Calculated properties

Cs3TbEr2S6 (C2/m) was studied in HSE06 (remark: 4f levels left out), where its calculated smallest direct band-gap energy Eg,dir equals 3.36 eV.
Rb2La2PaSe6 (C2/m) was studied in HSE06, where its calculated smallest direct band-gap energy Eg,dir equals 2.20 eV.
TiLaTlO4 (P4/nmm, tetragonal) was studied in HSE06, where its calculated smallest direct band-gap energy Eg,dir equals 3.57 eV, its calculated Eg^SOC equals 3.36 eV and its calculated SOC-corrected minimum direct gap equals 3.38 eV.
Within HSE06, C4H5BK2O7 (P212121) is found to have a calculated smallest direct band-gap energy Eg,dir of 5.33 eV and a calculated Eg^SOC of 5.33 eV.
BaCu2Se2 (Fddd) was studied in HSE06, where its calculated smallest direct band-gap energy Eg,dir equals 1.60 eV and its calculated Eg^SOC equals 1.58 eV. In the lab, BaCu2Se2 (Pnma) shows a band gap of 1.8 eV (powder, 295 K, diffuse reflectance) and a band gap of 1.63 eV (diffuse reflectance).
Within HSE06, Tl2YGaBr6 (R3) is found to have a calculated smallest direct band-gap energy Eg,dir of 3.63 eV, a calculated Eg^SOC of 3.44 eV and a calculated SOC-corrected minimum direct gap of 3.48 eV.
Within HSE06, CeBr2F (R3m) is found to have a calculated smallest direct band-gap energy Eg,dir of 4.38 eV.
LaSrLiF6 (P3, trigonal) was studied in r2SCAN, where its calculated smallest direct band-gap energy Eg,dir equals 7.38 eV.
MgAsSe3 (R-3, rhombohedral) was studied in r2SCAN+rVV10, where its calculated smallest direct band-gap energy Eg,dir equals 1.78 eV.
Within r2SCAN+rVV10, In2RaTe4 (I422, tetragonal) is found to have a calculated smallest direct band-gap energy Eg,dir of 1.50 eV and a calculated Eg^SOC of 1.00 eV.
AlPSe2S2 (P1, triclinic) was studied in HSE06, where its calculated smallest direct band-gap energy Eg,dir equals 3.07 eV and its calculated Eg^SOC equals 2.59 eV.
NpRb2I2Cl4 (C2/m, monoclinic) was studied in HSE06, where its calculated smallest direct band-gap energy Eg,dir equals 2.93 eV.